{"formula": "CdNa2K2P2", "sg": "#166", "xc": "HSE06", "computed minimum direct band gap [eV]": 1.66}
{"formula": "AlAg2BS4", "sg": "#121", "xc": "HSE06", "computed minimum direct band gap [eV]": 2.55}
{"formula": "MoSr3O6", "sg": "#148", "xc": "HSE06", "computed minimum direct band gap [eV]": 3.89}
{"formula": "SnCsS3", "sg": "#2", "xc": "HSE06", "computed minimum direct band gap [eV]": 2.87, "experiment": "band gap = 2.44 eV (triclinic)"}
{"formula": "rock-salt RbH", "sg": "#225", "xc": "HSE06", "computed minimum direct band gap [eV]": 3.91, "volumetric mass density [g/cc]": 2.63, "E_compound − E_competing phases [meV per atom]": -75, "experiment": "optical gap = 4.91 eV (at an unstated temperature, by optical transmission), density = 2.59 g/cm³ (rock salt, X-ray density)"}
{"formula": "SbTeO3Br", "sg": "#156", "xc": "HSE06", "computed minimum direct band gap [eV]": 3.01, "computed SOC-corrected band gap [eV]": 2.84}
{"formula": "VBiO4", "sg": "#31", "xc": "PBEsol", "computed minimum direct band gap [eV]": 2.59}
{"formula": "NaOH·H2O", "sg": "Pna21", "xc": "HSE06", "computed minimum direct band gap [eV]": 5.92}
{"formula": "LiGaO2", "sg": "I41/amd", "xc": "HSE06", "computed minimum direct band gap [eV]": 5.65, "volumetric mass density [g/cc]": 5.22, "E_compound − E_competing phases [meV per atom]": 83, "experiment": "LiGaO2 (orthorhombic, Pna21): band gap = 5.6 eV; LiGaO2 (orthorhombic, class 2mm, Pna21): density = 4.19 g/cm³"}
{"formula": "TlSbS2", "sg": "Cm", "xc": "HSE06", "computed minimum direct band gap [eV]": 0.48, "experiment": "TlSbS2 (P-1): smallest direct gap = 1.69 eV (300 K, reflectivity)"}
{"formula": "rhombohedral TiBaO3", "xc": "HSE06", "computed minimum direct band gap [eV]": 4.51, "volumetric mass density [g/cc]": 5.99, "experiment": "TiBaO3 (tetragonal, P4mm): smallest direct gap = 3.05 eV (single crystal, 298 K, from k^2 extrapolation, optical absorption edge), density = 6.02 g/cm³ (calculated from crystal structure)"}
{"formula": "NbCaO2N", "sg": "#9", "xc": "HSE06", "computed minimum direct band gap [eV]": 3.41}
{"formula": "Mo2ScNaO8", "sg": "#164", "xc": "HSE06", "computed minimum direct band gap [eV]": 5.20}
{"formula": "SnHg2F4", "sg": "#87", "xc": "HSE06", "computed minimum direct band gap [eV]": 2.12}
{"formula": "Rb2CsI6Br", "sg": "#12", "xc": "HSE06", "computed minimum direct band gap [eV]": 2.58}
{"formula": "adamite-type Zn2PO5H", "xc": "HSE06", "computed minimum direct band gap [eV]": 5.43}
{"formula": "Zr3GeO8", "sg": "#121", "xc": "r2SCAN", "computed minimum direct band gap [eV]": 4.77}
{"formula": "Ge3Ir2Te3", "sg": "#148", "xc": "HSE06", "computed minimum direct band gap [eV]": 0.89, "computed SOC-corrected band gap [eV]": 0.90}
{"formula": "NaBa3SbO6", "sg": "R-3c", "xc": "HSE06", "computed minimum direct band gap [eV]": 4.89, "computed SOC-corrected band gap [eV]": 4.75, "volumetric mass density [g/cc]": 5.98, "E_compound − E_competing phases [meV per atom]": -103}
{"formula": "NbI3Cl2", "sg": "#44", "xc": "HSE06", "computed minimum direct band gap [eV]": 2.21}
{"formula": "Tl3AsO4", "sg": "#173", "xc": "HSE06", "computed minimum direct band gap [eV]": 3.58}
{"formula": "matlockite-type LaOCl", "xc": "HSE06", "computed minimum direct band gap [eV]": 5.70}
{"formula": "TiHgO3", "sg": "#167", "xc": "HSE06", "computed minimum direct band gap [eV]": 2.82}
{"formula": "LiBa4Sb3O12", "sg": "Im-3m", "xc": "HSE06", "computed minimum direct band gap [eV]": 3.58}